Computed values

Within r2SCAN, Mg2Ni3Sn [P63/mmc] is found to have a volume per atom of 14.8 A^3/atom.
Within r2SCAN+rVV10, C$_{12}$H$_{11}$CuIN$_3$O [P$\bar{1}$] is found to have a volume per atom of 10.7 A^3/atom.
Within r2SCAN+U, K4Ni3F10 [I4/mmm] is found to have a volume per atom of 13.8 A^3/atom.
IrAgAc$_2$O$_8$ [P$\bar{1}$] was studied in r2SCAN, where its volume per atom equals 14.2 A^3/atom.
Within r2SCAN, Sr(BF4)Br [Pmn21] is found to have a volume per atom of 15.5 A^3/atom.
Within r2SCAN, Mg2Rh3Sn [Cmmm] is found to have a volume per atom of 15.3 A^3/atom.
Within r2SCAN+rVV10, C16H12CoN8 [P-1] is found to have a volume per atom of 10.5 A^3/atom. In the lab, C16H12CoN8 (P-1) shows a volume of 11.13 Å³/atom (293 K, diffraction).
Within r2SCAN, AlZnLiF$_6$ [P$\bar{3}$1c] is found to have a volume per atom of 10.6 A^3/atom.
Within r2SCAN+rVV10, C$_{18}$H$_{16}$FNO [P2$_1$] is found to have a volume per atom of 9.1 A^3/atom.
V2IrPt8 [C2/m] was studied in r2SCAN, where its volume per atom equals 14.8 A^3/atom.
Within r2SCAN, Sr$_2$Ge$_3$ [Cmcm] is found to have a volume per atom of 27.2 A^3/atom.
Ga$_3$PdRu$_2$Sc$_3$ [P$\bar{6}$2m] was studied in r2SCAN, where its volume per atom equals 16.8 A^3/atom.